DFT results

1. TiCl2 (P-3m1), at 1.5 GPa: DFT (LDA) volume 17.3 Å³ per atom
2. B2 CoAl (Pm-3m), -2% biaxial strain in the (001) plane: PET-OMat-S (machine-learned potential) lowest Γ-point phonon frequency excluding acoustic modes (imaginary reported as negative) 334.3 cm-1
3. Al (Fm-3m): DFT-PBE volume 16.5 Å³ per atom; vs observed: volume = 16.60 Å³/atom (diffraction)
4. Sc2Se2Te, two-dimensional (2D) nanosheet: BLYP (remark: doubtful) electron affinity (EA) 4.64 eV
5. HfSi (Cmmm): DFT-PBEsol DOS near E_F (about ±0.2 eV) 0.423 states/eV per atom, average v_F 5.185 10⁵ m/s
6. ScBiSb2Se6, two-dimensional (2D) nanosheet: DFT-r2SCAN (remark: doubtful) ionisation energy 6.10 eV
7. RbGaCuN2 (P-4m2): DFT-PBE DOS near E_F (about ±0.2 eV) 0.780 states/eV per atom
8. V2AlC MAX phase, (0001) in-plane biaxial strain of -2%: PET-OMAD-S (machine-learned potential) elastic strain energy 10.41 meV atom⁻¹, mean in-plane normal stress in the tension-positive convention -7.412 GPa
9. CaCl2-type CaBr2 (Pnnm), ε_biax = +2.4% in the (100) plane, all other strains zero: DFT-PBEsol (remark: without LO-TO splitting) ω_max(Γ) 197 cm-1
10. fcc Ni, (111) in-plane biaxial strain of +1.5%: revTPSS total magnetic moment per atom 0.67 μ_B/atom; vs observed: unstrained Ni (fcc, Fm-3m): saturation moment per atom = 0.61 μB
11. NaBiS2 (R-3m), ε_biax = +2.25% in the (0001) plane, all other strains zero: DFT-PBEsol mean NN distance 2.875 Å, shortest Na–X distance (X in the first shell) 2.966 Å, maximum distance from Na to its first-shell neighbors 2.966 Å
12. Zn2HfSnO6 (R3), (0001) in-plane biaxial strain of +1%: DFT-PBEsol volume 11.5 Å³ per atom
13. cassiterite (SnO2), (110) in-plane biaxial strain of +1.2%: HSE06@PBE calculated lowest direct band-gap energy E_dir 2.097 eV; vs observed: unstrained SnO2 (tetragonal, P42/mnm): band gap = 3.6 eV
14. CdI2-type PdTe2, shear strain of +1.12% between the [1-100] and [0001] directions: optB88-vdW DOS near E_F (about ±0.2 eV) 0.535 states/eV per atom, elastic strain energy -0.411 meV atom⁻¹, shear stress τ -0.116 GPa
15. HfTi2VO8 (Pm): PET-OMat-S+D3(BJ) (machine-learned potential) (remark: without LO-TO splitting) ω_max(Γ) 808 cm-1
16. Cu2InGaSe4 (I-4), ε_biax = +3% in the (100) plane, all other strains zero: DFT-PBEsol mean NN distance 2.477 Å, shortest Se–X distance (X in the first shell) 2.442 Å, maximum distance from Se to its first-shell neighbors 2.650 Å
17. W4S5Se3 (P3m1): HSE06@PBE calculated lowest direct band-gap energy E_dir 1.423 eV
18. cubic HfO2 (Fm-3m): DFT-r2SCAN E_f -3.85 eV/atom; vs observed: HfO2 (monoclinic, P21/c): formation enthalpy = -1113 kJ/mol (298 K)
19. chalcopyrite AgAlSe2 (I-42d), (110) in-plane biaxial strain of -1.5%: PBE+D3(BJ) (remark: without LO-TO splitting) ω_max(Γ) 370 cm-1
20. BaSnSO6 (F-43m): DFT-PBE (remark: without LO-TO splitting) ω_max(Γ) 677 cm-1
21. Ti4S4SeTe3 (Pm): PBE+D3(BJ) E_f -0.99 eV/atom
22. In5Al3N8 (P1): DFT-r2SCAN theoretical density 5.930 g/cm3, mean NN distance 1.971 Å, lattice constant a 5.794 Å, b-axis length 5.849 Å, lattice parameter c 6.752 Å
23. InVP2Cl2 (Pm), (100) in-plane biaxial strain of -1%: rev-vdW-DF2 total magnetic moment per atom 0.33 μ_B/atom
24. NbRu11 (R32): GFN1-xTB (tight binding) arithmetic mean of the Voigt and Reuss shear moduli 139.6 GPa, isotropic Young's modulus in the Voigt–Reuss–Hill (VRH) scheme 342.8 GPa, elastic constant C11 391.3 GPa, elastic constant C12 119.2 GPa, elastic constant C13 106.2 GPa, elastic constant C33 447.2 GPa